Computed values

Calculations on Hf$_3$ZrO$_8$ [Amm2, #38] with PBE yield an a of 3.608 Å, a b-axis lattice constant of 7.213 Å, a unit-cell edge length c of 10.50 Å, a volumetric mass density of 9.171 g/cm^3, a nearest-neighbor distance averaged over all atoms of 2.074 Å and a distance from oxygen to the closest atom in its first coordination shell of 2.071 Å.

Calculations on Pd3In2PCl [R3m] (at 2.5 GPa) with PBEsol yield an a of 5.651 Å, a unit-cell edge length c of 13.73 Å, a volumetric mass density of 8.074 g/cm^3, a nearest-neighbor distance averaged over all atoms of 2.433 Å, a distance from palladium to the closest atom in its first coordination shell of 2.261 Å and a longest Pd–neighbour distance in the first coordination sphere of 2.842 Å.

With PBE, we obtain for Ti$_4$Fe$_6$CoGe$_6$ [Im$\bar{3}$m, #229] an a of 7.688 Å.

In experiments on CuO (C2/c), the density is 6.4 g/cm³ (293 to 298 K). With PBE, we obtain for copper(II) oxide (CuO) [P4$_2$/mmc, #131] an a of 2.949 Å, a unit-cell edge length c of 5.151 Å, a volumetric mass density of 5.898 g/cm^3, a nearest-neighbor distance averaged over all atoms of 1.958 Å, a distance from copper to the closest atom in its first coordination shell of 1.958 Å and a longest Cu–neighbour distance in the first coordination sphere of 1.958 Å.

Calculations on WMoSe$_4$ [P$\bar{6}$m2, #187] (uniaxial strain ∥ [0001]: -1.5%) with PBE+D3(BJ) yield an a of 3.283 Å, a unit-cell edge length c of 12.57 Å, a volumetric mass density of 8.434 g/cm^3, a nearest-neighbor distance averaged over all atoms of 2.530 Å, a distance from molybdenum to the closest atom in its first coordination shell of 2.526 Å and a longest Mo–neighbour distance in the first coordination sphere of 2.526 Å.

With PBE, we obtain for Pt$_2$PdNiSi$_4$ [Pm, #6] ((100) in-plane biaxial strain of -2.4%) an a of 5.636 Å, a b-axis lattice constant of 3.458 Å, a unit-cell edge length c of 5.828 Å, a volumetric mass density of 9.759 g/cm^3, a nearest-neighbor distance averaged over all atoms of 2.375 Å and a distance from silicon to the closest atom in its first coordination shell of 2.341 Å.

With PBE+D3(BJ), we obtain for NbWMo2S8 [Cm] (+1.2% uniaxial strain along [010]) an a of 11.85 Å, a b-axis lattice constant of 3.237 Å, a unit-cell edge length c of 11.06 Å, a volumetric mass density of 5.744 g/cm^3, a nearest-neighbor distance averaged over all atoms of 2.405 Å and a distance from tungsten to the closest atom in its first coordination shell of 2.390 Å.

Calculations on WMo6C7 [Cm] (-1% biaxial strain in the (100) plane) with PBE yield an a of 7.629 Å, a b-axis lattice constant of 2.888 Å, a unit-cell edge length c of 13.07 Å, a volumetric mass density of 9.731 g/cm^3, a nearest-neighbor distance averaged over all atoms of 2.176 Å and a distance from tungsten to the closest atom in its first coordination shell of 2.176 Å.

With r2SCAN+D3(BJ), we obtain for GeBr4 [P-43m] an a of 5.631 Å, a volumetric mass density of 3.649 g/cm^3, a nearest-neighbor distance averaged over all atoms of 2.281 Å, a distance from germanium to the closest atom in its first coordination shell of 2.281 Å and a longest Ge–neighbour distance in the first coordination sphere of 2.281 Å.

With PBEsol, we obtain for YSc$_2$AlN$_4$ [I4/mmm, #139] (under 6 GPa) an a of 4.518 Å, a unit-cell edge length c of 8.717 Å, a volumetric mass density of 4.886 g/cm^3 and a nearest-neighbor distance averaged over all atoms of 2.126 Å.

In the lab, unstrained Na2TiO3 (phase not stated) shows a density of 3.19 g/cm³. Calculations on Na$_2$TiO$_3$ [C2/c, #15] (uniaxial strain ∥ [001]: +0.5%) with PBEsol yield an a of 5.299 Å, a b-axis lattice constant of 9.181 Å, a unit-cell edge length c of 10.96 Å, a volumetric mass density of 3.587 g/cm^3, a nearest-neighbor distance averaged over all atoms of 2.071 Å and a distance from titanium to the closest atom in its first coordination shell of 1.972 Å.

When unstrained ScCl3 (BiI3 type, R-3) is measured, a = 6.384, c = 17.78 Å. When unstrained ScCl3 (rhombohedral, R-3) is measured, the density is 2.39 g/cm³ (298 K, X-ray density). With PBE+D3(BJ), we obtain for ScCl3 [R-3] (+3% biaxial strain in the (0001) plane) an a of 6.542 Å, a unit-cell edge length c of 17.55 Å, a volumetric mass density of 2.318 g/cm^3, a nearest-neighbor distance averaged over all atoms of 2.506 Å, a distance from scandium to the closest atom in its first coordination shell of 2.506 Å and a longest Sc–neighbour distance in the first coordination sphere of 2.508 Å.

With PBE, we obtain for HfTa$_3$Si$_4$ [Pmm2, #25] an a of 3.353 Å, a b-axis lattice constant of 8.006 Å, a unit-cell edge length c of 4.920 Å, a volumetric mass density of 10.48 g/cm^3 and a nearest-neighbor distance averaged over all atoms of 2.671 Å.

Measurements on HfAl (Cmcm) find a = 3.253, b = 10.822, c = 4.28 Å (on the paper's own axes) and a density of 9.07 g/cm³ (Bf type, powder, X-ray density from cell). With r²SCAN, we obtain for CrB-type HfAl an a of 3.239 Å, a b-axis lattice constant of 10.80 Å, a unit-cell edge length c of 4.276 Å, a volumetric mass density of 9.122 g/cm^3 and a nearest-neighbor distance averaged over all atoms of 2.741 Å.

Experimentally, unstrained AgO4I (I41/a) has a density of 5.57 g/cm³. Calculations on AgO$_4$I [I$\bar{4}$2m, #121] ((001) in-plane biaxial strain of +2%) with PBE+D3(BJ) yield an a of 5.314 Å, a volumetric mass density of 5.061 g/cm^3 and a strain perpendicular to the (001) plane of -2.378 %.

Calculations on PbSiCSn [R3m, #160] (under 4.5 GPa) with rev-vdW-DF2 yield an a of 3.257 Å, a unit-cell edge length c of 51.18 Å, a volumetric mass density of 7.757 g/cm^3, a nearest-neighbor distance averaged over all atoms of 2.346 Å, a distance from silicon to the closest atom in its first coordination shell of 1.822 Å and a longest Si–neighbour distance in the first coordination sphere of 1.961 Å.

With r2SCAN+D3(BJ), we obtain for ReSTe [R3m, #160] an a of 3.276 Å, a unit-cell edge length c of 19.95 Å, a volumetric mass density of 9.293 g/cm^3 and a nearest-neighbor distance averaged over all atoms of 2.491 Å.

Calculations on Sc2GeSiO7 [Cm] (+0.8% biaxial strain in the (010) plane) with PBE yield an a of 6.616 Å, a b-axis lattice constant of 8.616 Å, a unit-cell edge length c of 4.902 Å, a volumetric mass density of 3.689 g/cm^3, a nearest-neighbor distance averaged over all atoms of 1.766 Å and a distance from silicon to the closest atom in its first coordination shell of 1.623 Å.

With PBEsol, we obtain for CoAg3Cu2Sn6 [P-3m1] (+3% uniaxial strain along [11-20]) an a of 4.127 Å, a unit-cell edge length c of 15.93 Å, a volumetric mass density of 8.437 g/cm^3, a nearest-neighbor distance averaged over all atoms of 2.633 Å, a distance from copper to the closest atom in its first coordination shell of 2.429 Å and a longest Cu–neighbour distance in the first coordination sphere of 2.763 Å.

Calculations on Mg$_2$GeO$_2$S$_2$ [Cm, #8] with PBEsol yield an a of 11.60 Å, a b-axis lattice constant of 6.701 Å, a unit-cell edge length c of 5.453 Å, a volumetric mass density of 3.409 g/cm^3, a nearest-neighbor distance averaged over all atoms of 2.011 Å and a β (conventional cell) of 91.64 °.

Calculations on ReMo2WS8 [Pmm2] (+1.2% uniaxial strain along [010]) with rev-vdW-DF2 yield an a of 3.152 Å, a b-axis lattice constant of 12.48 Å, a unit-cell edge length c of 5.488 Å, a volumetric mass density of 6.296 g/cm^3, a nearest-neighbor distance averaged over all atoms of 2.404 Å and a distance from tungsten to the closest atom in its first coordination shell of 2.411 Å.

In the lab, unstrained Na2SrV4O12 (P4/nbm) shows a = 10.634, c = 4.962 Å (powder diffraction). Calculations on Na$_2$SrV$_4$O$_{12}$ [P4/nbm, #125] (uniaxial strain ∥ [110]: -1.5%) with PBEsol yield an a of 10.50 Å, a unit-cell edge length c of 5.022 Å, a volumetric mass density of 3.178 g/cm^3, a nearest-neighbor distance averaged over all atoms of 1.807 Å, a distance from vanadium to the closest atom in its first coordination shell of 1.651 Å and a longest V–neighbour distance in the first coordination sphere of 1.797 Å.

Calculations on Ba$_3$Ti$_2$SnO$_9$ [Cmmm, #65] with r²SCAN yield an a of 5.714 Å, a b-axis lattice constant of 17.14 Å, a unit-cell edge length c of 4.053 Å, a volumetric mass density of 6.446 g/cm^3 and a nearest-neighbor distance averaged over all atoms of 2.157 Å.

With rev-vdW-DF2, we obtain for HfMoPb2S4 [P-6m2] an a of 3.382 Å, a unit-cell edge length c of 18.20 Å, a volumetric mass density of 7.530 g/cm^3, a nearest-neighbor distance averaged over all atoms of 2.565 Å, a distance from hafnium to the closest atom in its first coordination shell of 2.532 Å and a longest Hf–neighbour distance in the first coordination sphere of 2.532 Å.